Computed values

| Formula | Space group | System | Functional | Remark | Result | measured |
|---|---|---|---|---|---|---|
| CaTaO3 | Pm-3m | - | SevenNet-l3i5 (machine-learned potential) | - | VRH shear modulus G 52.47 GPa; polycrystalline Young's modulus (Hill) 144.6 GPa; C11 394.3 GPa; C12 98.97 GPa; C44 21.66 GPa; νH 0.378 | - |
| RbMnTe2 | I-4m2 | +3% biaxial strain in the (001) plane, other dimensions held | LDA | - | DOS within ~0.2 eV of EF 0.459 states/eV per atom; average Fermi velocity 3.609 10⁵ m/s; degree of spin polarisation around EF 98.66 %; largest single-site spin moment (m_max) 3.968 μ_B; mean in-plane stress σ∥ (positive = tensile) 1.918 GPa | - |
| Co3InPbS2 | R-3m | - | HSE06 | doubtful: the step to a band edge, which was taken from another method's bands, may not hold here | computed energy gap 0.61 eV | - |
| 8H-SiC | P63mc | started as P63mc | PET-MAD-S 1.6 (machine-learned potential) | - | mean atomic volume 10.3 Å³/atom | volume 10.34 Å³/atom (8-layer polytype, diffraction) |